When chalcopyrite CdGeP2 is calculated with PET-OMAD-S (machine-learned potential) (remark: without LO-TO splitting), the highest zone-center phonon is 373 cm-1.
We ran PET-OMAD-S (machine-learned potential) on Zn5CdS3Te3 [P3m1] (remark: without LO-TO splitting) and found that its highest zone-center phonon is 317 cm-1.
We ran DFT (r2SCAN) on SnGe6C [R3m] (remark: without LO-TO splitting) and found that its highest zone-center phonon is 606 cm-1.
We ran DFT-LDA on RuRb2O2Cl4 [I4/mmm] (remark: without LO-TO splitting) and found that its highest zone-center phonon is 917 cm-1.
In experiments on unstrained Al2O3 (corundum, R-3c), the highest zone-centre phonon is 751 cm⁻¹ (ceramic, Raman backscattering). When theta-Al2O3 (-1% biaxial strain in the (001) plane) is calculated with DFT (r2SCAN) (remark: without LO-TO splitting), the highest zone-center phonon is 848 cm-1.
We ran DFT (PBEsol) on NaO3 [P21] (-0.5% uniaxial strain along [001]) (remark: without LO-TO splitting) and found that its highest zone-center phonon is 1066 cm-1.
When hcp Al [P63/mmc] (+1.6% uniaxial strain along [0001]) is calculated with hybrid DFT (HSE06) (remark: without LO-TO splitting), the highest zone-center phonon is 291 cm-1.
When Pd3CuNi2In6 [R-3] is calculated with DFT (r2SCAN) (remark: without LO-TO splitting), the highest zone-center phonon is 213 cm-1.
When Fe2Na2OS2 [I4/mmm] is calculated with CHGNet 0.3.0 (machine-learned potential) (remark: without LO-TO splitting), the highest zone-center phonon is 338 cm-1.
When RbIn2TlSe4 [P-6m2] is calculated with PET-MAD-S 1.6 (machine-learned potential) (remark: without LO-TO splitting), the highest zone-center phonon is 212 cm-1.
We ran DFT (PBEsol) on Ca2PBr [R-3m] (remark: without LO-TO splitting) and found that its highest zone-center phonon is 265 cm-1.
We ran GFN1-xTB (tight binding) on Al2Ga3P4Sb [R3m] (remark: without LO-TO splitting) and found that its highest zone-center phonon is 391 cm-1.
When potassium silver chloride (K3AgCl4) [Cmmm] is calculated with DFT (PBEsol) (remark: without LO-TO splitting), the highest zone-center phonon is 202 cm-1.
When Zr4CN3 [P-3m1] is calculated with PET-OMat-S (machine-learned potential) (remark: without LO-TO splitting), the highest zone-center phonon is 658 cm-1.
When platinum silver antimonide (Pt6AgSb) [Fm-3m] is calculated with SG4 (remark: without LO-TO splitting), the highest zone-center phonon is 202 cm-1.
We ran EAM (force field) on Ti2NiAl8 intermetallic [P4/mmm] (remark: without LO-TO splitting) and found that its highest zone-center phonon is 293 cm-1.
We ran DFT (r2SCAN) on aluminum hafnium nitride (AlHf4N4) [I4/m] (at 8 GPa) (remark: without LO-TO splitting) and found that its highest zone-center phonon is 579 cm-1.
We ran PET-OMat-S (machine-learned potential) on AgCu2AuSn2 intermetallic [I4mm] (+5.4% shear strain between [110] and [001]) (remark: doubtful: the result may have an error that comes from the set-up or the analysis; without LO-TO splitting) and found that its highest zone-center phonon is 168 cm-1.
We ran r2SCAN+D3(BJ) on SnZr2S5Se [P3m1] (remark: without LO-TO splitting) and found that its highest zone-center phonon is 355 cm-1.
When SrTiPt2Sn intermetallic [I-4m2] is calculated with hybrid DFT (HSE06) (remark: without LO-TO splitting), the highest zone-center phonon is 225 cm-1.
When 1T-NbSe2 [P-3m1] (at 4 GPa) is calculated with rVV10 (remark: without LO-TO splitting), the highest zone-center phonon is 301 cm-1.
When SrMgCu2Ge2 [P-3m1] is calculated with DFT (PBEsol) (remark: without LO-TO splitting), the highest zone-center phonon is 263 cm-1.
When calcium zinc germanide (CaZnGe) [P4/nmm] is calculated with DFT (PBEsol) (remark: without LO-TO splitting), the highest zone-center phonon is 208 cm-1.
When Hf4Ru intermetallic [I4/m] is calculated with DFT (r2SCAN) (remark: without LO-TO splitting), the highest zone-center phonon is 165 cm-1.
When RhCu4Al5 intermetallic [P4/mmm] is calculated with PET-OMat-S (machine-learned potential) (remark: without LO-TO splitting), the highest zone-center phonon is 349 cm-1.
We ran r2SCAN+D3(BJ) on Sc2InAl2N5 [R3m] (remark: without LO-TO splitting) and found that its highest zone-center phonon is 738 cm-1.
We ran DFT (PBEsol) on titanium carbide (Ti6C5) [C2/m] (remark: without LO-TO splitting) and found that its highest zone-center phonon is 720 cm-1.
When tin mercury sulfide (SnHg3S4) [P-43m] is calculated with DFT-LDA (remark: without LO-TO splitting), the highest zone-center phonon is 281 cm-1.
When GdFe2 intermetallic [F-43m] is calculated with hybrid DFT (HSE06) (remark: doubtful; without LO-TO splitting), the highest zone-center phonon is 266 cm-1.
We ran DFT (PBEsol) on In3SbS2 [Immm] (at 0.5 GPa) (remark: without LO-TO splitting) and found that its highest zone-center phonon is 191 cm-1.
When Ti3MoCuNi [I4/mmm] (+2% biaxial strain in the (110) plane) is calculated with EAM (force field) (remark: doubtful: it relaxed to a cell whose proportions differ from the given one's by over 8%; without LO-TO splitting), the highest zone-center phonon is 284 cm-1.
We ran hybrid DFT (HSE06) on Al3In3Sb2As4 [P3m1] (-3% biaxial strain in the (11-20) plane, other dimensions held) (remark: without LO-TO splitting) and found that its highest zone-center phonon is 397 cm-1.